Computed values

[DFT-r2SCAN] monoclinic In6PAs2Sb3 (Cm, #8), under biaxial strain of -1% in the (100) plane: V/N = 25.9 Å³ per atom
[PET-OMat-S (machine-learned potential)] Sn2Ge3Te5 (C2/m): V/N = 29.4 Å³ per atom
[revPBE] tetragonal TiTaC2 (P4/mmm, #123): V/N = 10.9 Å³ per atom
[PET-OMat-S (machine-learned potential)] antifluorite Na2Se (Fm-3m, #225): V/N = 26.8 Å³ per atom [measured: volume 26.31 Å³/atom (diffraction)]
[DFT (LDA)] rhombohedral Cs2HF (R-3m, #166): V/N = 27.1 Å³ per atom
[DFT-PBE] orthorhombic Ca2Ni2ZnPb6 (Cmcm, #63): V/N = 26.5 Å³ per atom
[MACE-MPA-0+D3(BJ) (machine-learned potential)] HfSi5N8 (R-3m): V/N = 9.1 Å³ per atom
[rev-vdW-DF2] trigonal PbWS3Se (P3m1, #156): V/N = 21.8 Å³ per atom
[MACE-MPA-0 (machine-learned potential)] orthorhombic BaSrRu2O6 (Imm2, #44), under biaxial strain of +0.8% in the (001) plane: V/N = 13.1 Å³ per atom
[DFT-r2SCAN] hexagonal Co2Ni2SiGe (P-6m2, #187): V/N = 11.0 Å³ per atom
[DFT (LDA)] trigonal PtS2 (P-3m1, #164): V/N = 16.5 Å³ per atom [measured: volume 18.26 Å³/atom (diffraction)]
[MEAM (force field)] orthorhombic MnFe2 (Fmmm, #69), under biaxial strain of +1.6% in the (010) plane: V/N = 12.1 Å³ per atom
[DFT-PBE] hexagonal NaZnCO3F (P-6m2, #187), at p = 2 GPa: V/N = 11.5 Å³ per atom
[MACE-MPA-0 (machine-learned potential)] trigonal InAlN2 (P3m1, #156): V/N = 13.2 Å³ per atom
[DFT-PBE] cubic Sc6In2CN (Fm-3m, #225): V/N = 18.4 Å³ per atom
[PBE+D3(BJ)] orthorhombic BiF3: V/N = 13.5 Å³ per atom [measured: BiF3 (Fm-3m): volume 12.09 Å³/atom (295 K, diffraction)]
[PET-OMat-S (machine-learned potential)] C54 TiSi2, under uniaxial strain of -2% in the [001] direction: V/N = 14.0 Å³ per atom [measured: unstrained TiSi2 (Fddd): volume 14.14 Å³/atom (diffraction)]
[PET-MAD-S 1.6+D3(BJ) (machine-learned potential)] orthorhombic SiO2 (Ima2, #46), under biaxial strain of -3.6% in the (001) plane: V/N = 16.3 Å³ per atom [measured: unstrained SiO2 (P3221): volume 12.55 Å³/atom (diffraction)]
[DFT-PBE] orthorhombic Sn3Si7 (Imm2, #44): V/N = 24.7 Å³ per atom
[SevenNet-0 (machine-learned potential)] rhombohedral ScInGa2O6 (R3, #146), under uniaxial strain of -2% in the [1-100] direction: V/N = 11.2 Å³ per atom
[DFT-r2SCAN] orthorhombic AgAl3 (Cmmm, #65): V/N = 16.3 Å³ per atom
[DFT-PBE] tetragonal PdNiZn2 (P4/mmm, #123), under uniaxial strain of -0.8% in the [110] direction: V/N = 13.3 Å³ per atom
[DFT-PBEsol] rhombohedral SiGe (R3m, #160): V/N = 21.3 Å³ per atom
[SevenNet-l3i5 (machine-learned potential)] trigonal GaAl7N8 (P3m1, #156), under biaxial strain of -2.25% in the (0001) plane: V/N = 10.4 Å³ per atom